DFT results

- hexagonal ordered Ti2In0.5Al0.5C in P-6m2, no. 187: PBEsol lowest optical phonon at the zone centre (negative if imaginary) 82.53 cm⁻¹, resistivity from phonons at 300 K (in the basal plane) 8.480 μΩ cm, resistivity from phonons at 300 K (along c) 47.30 μΩ cm, electron-phonon coupling constant λ 0.137, electrons' mean free path at 300 K 17.26 nm
- tetragonal SrMgIn3 in I-4m2, no. 119: r2SCAN resistivity times mean free path, ρλ (along c) 45.77 10⁻¹⁶ Ω m²
- trigonal VSnS2Se2 in P-3m1, no. 164: HSE06+D3(BJ) lowest optical phonon at the zone centre (negative if imaginary) 34.59 cm⁻¹
- orthorhombic Ba2C3 in Pnnm, no. 58: PBEsol transverse speed of sound in a polycrystal 1.876 km/s, elastic Debye temperature 222.6 K
- VCu in P4/mmm, on the lattice of VPt: PBEsol density of states within about 0.2 eV of the Fermi level 1.371 states/eV per atom, mean Fermi velocity 3.114 10⁵ m/s
- monoclinic Ba3Pt3AlZn2In3 in Cm, no. 8: optB88-vdW (remark: doubtful: it includes the strain energy of another functional's geometry) formation energy -0.61 eV per atom
- tetragonal Pd2AuZn3 in P4/mmm, no. 123, (001)-plane biaxial strain: +1%: HSE06 (remark: without LO-TO splitting) highest zone-center phonon 192 cm⁻¹
- cubic NbO in Pm-3m, no. 221: rMS-RPBEl volume 12.6 Å³ per atom; vs experiment: volume 12.44 Å³/atom (diffraction)
- rhombohedral Li2HfCl6 in R-3, no. 148: SG4 calculated smallest direct gap 4.311 eV
- monoclinic Zr2CoNi in P2_1/m, no. 11, at 4 GPa: PET-OMAD-S (machine-learned potential) (remark: without LO-TO splitting) highest zone-center phonon 233 cm⁻¹
- LaNiAs in I41md: LDA calculated band gap 0.00 eV
- tetragonal ScRhPtIn in I-4m2, no. 119: r2SCAN density of states within about 0.2 eV of the Fermi level 0.275 states/eV per atom, mean Fermi velocity 7.372 10⁵ m/s, Drude plasma energy (mean over directions) 5.073 eV, Drude plasma energy (in the basal plane) 2.740 eV, Drude plasma energy (along c) 7.885 eV, resistivity times mean free path, ρλ (mean over directions) 15.42 10⁻¹⁶ Ω m²